Computed values

1. BeCN2 [Pmmn]: r2SCAN+rVV10 cell volume per atom 8.9 Å^3/atom
2. Mg₂Rh [I4/mmm]: DFT-r2SCAN cell volume per atom 16.9 Å^3/atom
3. Mn2CrHf2N5 [P1]: r2SCAN+rVV10 cell volume per atom 10.8 Å^3/atom
4. RaSc₂Se₄ [Pnma]: r2SCAN+rVV10 cell volume per atom 26.3 Å^3/atom
5. InBr [Cmcm]: DFT-r2SCAN cell volume per atom 32.5 Å^3/atom [experiment: volume 32.67 Å³/atom (diffraction)]
6. TiOCl2 [Imm2]: r2SCAN+rVV10 cell volume per atom 19.3 Å^3/atom
7. Tm₂NiGe₆ [Amm2]: DFT-PBE cell volume per atom 19.0 Å^3/atom
8. Lu3InO6 [R3]: DFT-HSE06 cell volume per atom 13.5 Å^3/atom
9. Zn₂V₃F₁₃ [R3̄m]: r2SCAN+U cell volume per atom 24.2 Å^3/atom
10. Fe₂As [P4/nmm]: DFT-r2SCAN cell volume per atom 14.0 Å^3/atom [experiment: volume 13.10 Å³/atom (diffraction)]
11. Hf₂ZrS₆ [P3̄1m]: DFT-PBE cell volume per atom 26.5 Å^3/atom
12. FrLiMgI₄ [Ama2]: DFT-r2SCAN cell volume per atom 47.3 Å^3/atom
13. LiLu₂SbO₆ [P2₁/c]: DFT-HSE06 cell volume per atom 11.7 Å^3/atom
14. Th₆PbSnC₂ [Fm3̄m]: DFT-r2SCAN cell volume per atom 26.3 Å^3/atom
15. ZrOS [P2₁3]: DFT-PBE cell volume per atom 15.8 Å^3/atom [experiment: volume 15.40 Å³/atom (diffraction)]
16. SbSeI [C2/m]: r2SCAN+rVV10 cell volume per atom 32.2 Å^3/atom [experiment: SbSeI (Pnma): volume 31.15 Å³/atom (diffraction)]